Calculated properties

DFT (PBE) gives Sn3Ge5 in P3m1, no. 156 (+1% biaxial strain in the (0001) plane, other dimensions held) an energy relative to the unstrained structure of 2.085 meV/atom and an average of the two in-plane principal stresses (tension taken as positive) of 1.140 GPa.
rev-vdW-DF2 predicts that Cd4SbB3O10 in Cm, no. 8 has a computed bandgap energy of 1.7 eV.
DFT (PBE) gives YGaN2 in P3m1, no. 156 a computed Eg^dir of 1.173 eV.
GW (G₀W₀@PBE) predicts that InGa3O6 in Cm, no. 8 has a computed bandgap energy of 3.6 eV. In experiments on (In0.25Ga0.75)2O3 (alloy), the band gap is 4.55 eV (PLD film).
PET-OMat-S (machine-learned potential) predicts that In5GaSb6 in Pm, no. 6 has an E_f of -0.1 eV/atom.
GW (G₀W₀@PBE) gives gallium phosphide in R-3m, no. 166 (at 4 GPa) a computed bandgap energy of 1.2 eV. As measured, GaP (phase not stated) at ambient pressure has a band gap of 2.3 eV (rounded value).
PBE+U predicts that RbCrTi3O8 in Cm, no. 8 has a total magnetic moment per atom of 0.2 Bohr magnetons per atom.
rev-vdW-DF2 gives hcp Sn in P63/mmc a ρ of 7.217 g cm⁻³, an average nearest-neighbor distance ⟨dNN⟩ of 3.344 Å, an a-axis lattice constant of 3.344 Å, a cell parameter along the c axis of 5.642 Å and a minimum distance from Sn to any other atom of 3.344 Å. In the lab, Sn (white, I41/amd) shows a density of 7298 kg/m³ (293 K).
PET-MAD-S 1.6 (machine-learned potential) predicts that tantalum arsenide in P-6m2, no. 187 has a volume of 17 Å³/atom.
HSE06@PBE gives Cd2SeTe in P3m1, no. 156 a computed Eg^dir of 0.809 eV.
DFT (r2SCAN) predicts that Hf2Ti2CN3 in Cm, no. 8 (-0.8% biaxial strain in the (001) plane) has an a-axis lattice constant of 10.23 Å, a b-axis length of 3.104 Å, a cell parameter along the c axis of 5.450 Å, a ρ of 9.876 g cm⁻³, an average nearest-neighbor distance ⟨dNN⟩ of 2.175 Å and a d_min(N–first shell) of 2.159 Å.
PET-MAD-S 1.6 (machine-learned potential) gives rutile germanium dioxide a volume of 9 Å³/atom. Experimentally, it has a volume of 9.21 Å³/atom (diffraction).
rev-vdW-DF2 gives Li2CdSnS4 in Pmn21 (+3.6% biaxial strain in the (001) plane) a computed bandgap energy of 1.7 eV. Measurements on unstrained Li2CdSnS4 (Pmn21) find an optical gap of 3.26 eV (diffuse-reflectance spectroscopy).
DFT (PBE) predicts that InGaAl2N4 in P3m1, no. 156 has a reciprocal of the direction-averaged inverse hole effective mass of 0.626 m0.
DFT-LDA gives Ge5SiN8 in R-3m a computed Eg^dir of 2.083 eV.
DFT-LDA gives HFeSe2 in Pnnm a ρ of 6.709 g cm⁻³, an average nearest-neighbor distance ⟨dNN⟩ of 1.861 Å, an a-axis lattice constant of 5.173 Å, a b-axis length of 5.742 Å, a cell parameter along the c axis of 3.579 Å and an avg. 1NN shell distance (Se site) of 1.699 Å.
GW (G₀W₀@PBE) predicts that gallium(II) sulfide in P-6m2, no. 187 (+3% biaxial strain in the (0001) plane) has a computed Eg^dir of 1.888 eV. In experiments on unstrained GaS (hexagonal layered, P63/mmc), the smallest direct gap is 3.1 eV.
CHGNet 0.3.0 (machine-learned potential) predicts that HgAg3 in Pm-3m has a volume of 19 Å³/atom.
DFT (PBE) predicts that Sc5In2N7 in R-3m (+2.25% biaxial strain in the (0001) plane) has an a-axis lattice constant of 3.319 Å, a cell parameter along the c axis of 54.47 Å, a ρ of 5.296 g cm⁻³, an average nearest-neighbor distance ⟨dNN⟩ of 2.298 Å, a d_min(N–first shell) of 2.277 Å and a longest N–X distance (X = first-shell neighbor) of 2.359 Å.
DFT (PBEsol) predicts that NbPtSiP in P4/nmm, no. 129 has a volume of 15 Å³/atom.
DFT (r2SCAN) predicts that K2CoNiO3 in C2/c, no. 15 has a max. atomic spin moment ms of 2.550 μ_B.
DFT-LDA gives Sn3SiS4Se4 in P-3m1, no. 164 (remark: doubtful: it includes the strain energy of another functional's geometry) an E_f of -0.4 eV/atom.
DFT (r2SCAN) gives WMo2 in P-3m1 a volume of 16 Å³/atom.
DFT (PBEsol) gives Pt2Si in P63/mmc a volume of 15 Å³/atom. In the lab, Pt2Si (I4/mmm) shows a volume of 15.49 Å³/atom (diffraction).